formula, space group, system, functional, remark, result, lab value
monoclinic FePtSe4, "P21/c, monoclinic", in the FeNiSe4 lattice, PBEsol, -, elastic Debye temperature 377.1 K, -
tetragonal Fe2CoNi, "P4/mmm, tetragonal", -, EAM (force field), doubtful: it relaxed to a cell whose proportions differ from the given one's by over 8%, bulk modulus 157 GPa, -
cubic La2FeTiSe6, "Fm-3m, cubic", -, PBEsol, -, formation energy -1.1 eV/atom, -
monoclinic Sr2LuInTe4, "P2/m, monoclinic", -, PBEsol, -, volume 33 Å³/atom, -
orthorhombic BaCu2O3, "Cmmm, orthorhombic", -, MACE-MPA-0 (machine-learned potential), -, formation energy -1.4 eV/atom, -
triclinic C7H7Cl2CuN7, "P-1, triclinic", external pressure of 3 GPa, HSE06+D3(BJ), -, computed band gap 2.8 eV, -
rock-salt plutonium bismuthide, -, -, MS1, -, magnetic moment 2.5 μB/atom, -
NiAs-type IrSn, -, -, HSE06, -, density of states within about 0.2 eV of the Fermi level 0.284 states/eV per atom; mean Fermi velocity 10.34 10⁵ m/s, -
tetragonal WNi5Al4, "P4/mmm, tetragonal", "(001) biaxial strain, ε = +3%", LDA, -, computed band gap 0.0 eV, -
Sc2TaNbN4O2, Pm, -, MACE-MPA-0 (machine-learned potential), -, lowest optical phonon at the zone centre (negative if imaginary) 104.0 cm⁻¹, -
orthorhombic Li2MgI4, "Imma, orthorhombic", -, r2SCAN, -, energy relative to the Cmmm order 54.84 meV/atom, -
half-Heusler TiPtGe, -, -0.75% axial strain in the [110] direction, HSE06, doubtful: the result may have an error that comes from the set-up or the analysis, electron effective mass 0.81 m_e, -
LaFeO3, R-3c, spins parallel, HSE06, -, largest spin moment on one atom 4.245 μB, "LaFeO3 (orthorhombic perovskite, Pnma): ordered moment 4.6 μB (for Fe)"
BeZn3S2Se2, R3m, -, HLE16, -, computed smallest direct gap 3.200 eV, -
InGa3P4, P3m1, -, HSE06, -, computed smallest direct gap 1.714 eV, -
hexagonal Co2Cu2GaSb, "P-6m2, hexagonal", -, MACE-MPA-0 (machine-learned potential), -, lowest optical phonon at the zone centre (negative if imaginary) -82.83 cm⁻¹, -